DFT results

PET-OMAD-S (machine-learned potential) run on Ti7MnGe4 [C2/m], +1.6% equibiaxial strain in (001), other strain components zero (remark: without LO-TO splitting) finished: top zone-centre optical mode = 355 cm-1
DFT-PBEsol run on KRb3Pd2H4 [Amm2] finished: enthalpy of formation = -0.22 eV per atom
DFT-r2SCAN run on Rb2CdF2I2 [I4/mmm], biaxially strained by -1.5% in the (001) plane finished: low-frequency dielectric constant = 6.6
DFT-r2SCAN run on Cu2SnSb [R3m] finished: (ρλ)_ab = 10.14 10⁻¹⁶ Ω m², c-axis resistivity–mean free path product = 8.494 10⁻¹⁶ Ω m²
BEEF-vdW run on Ca2Ni4B4ON [Cmmm] finished: atomic volume = 10.8 Å3/atom
rigid-ion Morse (force field) run on Ni4SnSiO8 [F-43m], under 2 GPa finished: atomic volume = 10.4 Å3/atom
optB88-vdW run on Fe2In3 [P-3m1] finished: DOS within ~0.2 eV of E_F = 0.524 states/eV per atom, spin polarization around the Fermi energy = -43.07 %, maximum site-projected spin moment = 2.262 Bohr magnetons
DFT-PBEsol run on LaSc3O6 [R3] finished: C33 = 206.4 GPa, C44 = 68.54 GPa, Poisson's ratio (Hill) = 0.305, v_L (polycrystal) = 7.181 km/s, shear sound speed (polycrystalline) = 3.802 km/s, Debye temperature from elastic constants = 545.5 K
PBEsol+D3(BJ) run on CsO4Br [I4_1/amd] finished: atomic volume = 19.1 Å3/atom; vs experimental value: volume = 20.42 Å³/atom (diffraction)
DFT-r2SCAN run on MgPbF6 [Fm-3m] finished: calculated bandgap = 3.78 eV
DFT-HSE06 run on VGe2 [I4/mmm], strained +3.6% in shear between [001] and [110] finished: lowest q = 0 optical phonon frequency ν_opt (minus sign if imaginary) = 169.1 cm-1
evGW@r2SCAN run on CsLi2Cl2I [P2_1/m] finished: calculated smallest direct gap = 8.077 eV
LDA (VWN) run on SnBiO2Br [I4mm] finished: electron effective mass m* = 0.27 m0
B3LYP run on In6WO12 [R-3], biaxially strained by -3% in the (0001) plane finished: calculated smallest direct gap = 4.168 eV
DFT-r2SCAN run on Dy2Ni2Te [P-6m2] finished: total magnetic moment per atom = 1.97 Bohr magnetons per atom
DFT-r2SCAN run on HgTe [P4_2/mnm] finished: atomic volume = 37.6 Å3/atom; vs experimental value: HgTe (F-43m): volume = 34.01 Å³/atom (diffraction)
r2SCAN+D4 run on KNa3C4N4 [Pm] finished: calculated bandgap = 6.26 eV
DFT-PBEsol run on phi-AgIn2 [I4/mcm], under 0.5 GPa finished: atomic volume = 21.6 Å3/atom; vs experimental value: AgIn2 (I4/mcm) at ambient pressure: volume = 22.17 Å³/atom (diffraction)
DFT-PBEsol run on anti-CdI2-type Ti2O [P-3m1], +1% uniaxial strain along [1-100] finished: lowest q = 0 optical phonon frequency ν_opt (minus sign if imaginary) = 158.2 cm-1
DFT-HSE06 run on SrYAl4 [I-4m2] (remark: without LO-TO splitting) finished: top zone-centre optical mode = 395 cm-1
r2SCAN+D3(BJ) run on Cs2SeI4 [I4/mmm], +2.4% equibiaxial strain in (001), other strain components zero finished: lowest q = 0 optical phonon frequency ν_opt (minus sign if imaginary) = 15.75 cm-1, ⟨ε_∞⟩ = 3.527, static refractive index n(0) averaged over directions = 1.878
DFT-r2SCAN run on InCu [Pmma] finished: enthalpy of formation = 0.09 eV per atom
DFT-r2SCAN run on CaScZnGa [F-43m] finished: electron-phonon resistivity at 300 K = 24.2 μΩ cm
DFT-r2SCAN run on LuCo2BGe [I4mm] finished: electron-phonon resistivity at 300 K = 13.1 μΩ cm
DFT-PBEsol run on KIrSe2 [R-3m] finished: C13 = 36.78 GPa, C33 = 65.51 GPa, C44 = 29.65 GPa, Poisson's ratio (Hill) = 0.266, v_L (polycrystal) = 3.854 km/s, shear sound speed (polycrystalline) = 2.177 km/s
DFT-HSE06 run on LaAuGa6 [P4/mmm], -1% biaxial strain in the (100) plane finished: atomic volume = 19.7 Å3/atom
HSE12s run on Zr2Ag2AlGa [P-6m2] finished: atomic volume = 18.5 Å3/atom
TASK run on Sn2Ge2STe3 [R3m] finished: electron effective mass m* = 0.22 m0
DFT-HSE06 run on Ag2SnS2Te [Cmc2_1] finished: electron effective mass m* = 0.14 m0
DFT-PBEsol run on BaPdCdGa [R3m] finished: lowest q = 0 optical phonon frequency ν_opt (minus sign if imaginary) = 64.77 cm-1
SevenNet-l3i5+D3(BJ) (machine-learned potential) run on Sr2ZnBi2 [Cmc2_1] (remark: doubtful: it relaxed to a cell whose proportions differ from the given one's by over 8%) finished: highest zone-center phonon frequency of the computed cell = 141.4 cm-1
DFT-r2SCAN run on NbAgCo3Ni [R3m], -0.75% biaxial strain in the (0001) plane finished: atomic volume = 12.6 Å3/atom